With DFT (r2SCAN), we obtain for ordered Ge2.5Si1.5C3 (Cm, no. 8) (biaxially strained by -1% in the (001) plane) a unit-cell parameter a of 23.50 Å, a unit-cell edge length b of 3.215 Å, a unit cell dimension c of 4.781 Å, a ρ_calc of 4.869 g cm⁻³, a ⟨d_NN⟩ of 1.824 Å and a distance from germanium to the closest atom in its first coordination shell of 1.963 Å. Calculations on Ag2CO3 (P21/m) with DFT (r2SCAN) yield a distance from carbon to the closest atom in its first coordination shell of 1.288 Å and a maximum distance from C to its first-shell neighbors of 1.302 Å. With DFT (PBEsol), we obtain for Cd4La3GdPd8 (R-3m, no. 166) a cell volume per atom of 20.9 A^3/atom. With DFT (PBEsol), we obtain for Sr2TiPbO6 (R-3) a cell volume per atom of 13.2 A^3/atom. Calculations on Hg3Cu7 (C2/m, no. 12) (+3% axial strain in the [001] direction) with DFT (PBEsol) yield a density of states N(E) averaged over approximately E_F ± 0.2 eV of 0.276 states/eV per atom and a uniaxial tensile stress (negative in compression) of 1.700 GPa. With DFT (PBEsol), we obtain for Ag2MnSeO6 (R3, no. 146) a reflectivity at 589 nm of 33.84 %, a RI at 589 nm of 3.253, an extinction coefficient k at 589 nm of 1.257, a RI at 193 nm of 1.833 and an extinction coefficient k at 193 nm of 1.015. With hybrid DFT (HSE06), we obtain for HfV3O6 (R-3, no. 148) (biaxially strained by -1.6% in the (0001) plane) a unit-cell parameter a of 7.615 Å, a unit cell dimension c of 13.76 Å, a ρ_calc of 6.161 g cm⁻³, a ⟨d_NN⟩ of 1.892 Å, a distance from vanadium to the closest atom in its first coordination shell of 1.857 Å and a maximum distance from V to its first-shell neighbors of 2.215 Å. Calculations on tetragonal CaTiO3 (I4/mcm) (-1.5% uniaxial strain along [001]) with rigid-ion Morse (force field) yield a cell volume per atom of 11.2 A^3/atom. As measured, unstrained CaTiO3 (I4/mcm) has a volume of 11.76 Å³/atom (298 K, diffraction). With SevenNet-0 (machine-learned potential), we obtain for ZnAl5 (Cmmm, no. 65) a bulk modulus B of 70 GPa. Calculations on ordered MnCo2Si0.5Ge0.5 (P4/mmm, no. 123) (biaxially strained by -2% in the (001) plane) with DFT (PBEsol) yield a computed E_gap of 0.00 eV. With DFT (r2SCAN), we obtain for ordered In0.25Ga0.375Al0.375As (P3m1, no. 156) (under biaxial strain of -2.4% in the (10-10) plane, other dimensions fixed) (remark: doubtful: two programs disagree under PBEsol) a strain energy per atom of 15.94 meV per atom. Calculations on MgHfO3 (P4mm) with MS2 yield a cell volume per atom of 13.5 A^3/atom.